Simulation summary

rVV10+SOC run on LaRuIrAs2 [#119] finished: cell volume per atom = 20 Å³ per atom
SevenNet-l3i5+D3(BJ) (machine-learned potential) run on rock-salt barium oxide [#225] finished: cell volume per atom = 22 Å³ per atom
PBEsol run on Rb2MnF5 [P4/mmm] (remark: not the ground state) finished: cell volume per atom = 19 Å³ per atom
PET-OMat-S+D3(BJ) (machine-learned potential) run on Sn2TeS6 [P-31m] finished: cell volume per atom = 23 Å³ per atom
PBEsol run on Pb2SnSe3 [#65] finished: cell volume per atom = 28 Å³ per atom
PBEsol run on sodium yttrium chloride [#148] finished: cell volume per atom = 26 Å³ per atom; vs experiment: Na3YCl6 (P21/c): volume 25.23 Å³/atom (293 K, diffraction)
r2SCAN+rVV10 run on Y4Co4InGa [C2] finished: cell volume per atom = 19 Å³ per atom
PBEsol run on SnGe [#186] finished: cell volume per atom = 29 Å³ per atom